{"compound": "InNbO4", "space_group": "P2/c", "method": "HSE06 hybrid DFT", "volume [Å^3/atom]": 12, "measured": "volume = 11.96 Å³/atom (diffraction)"}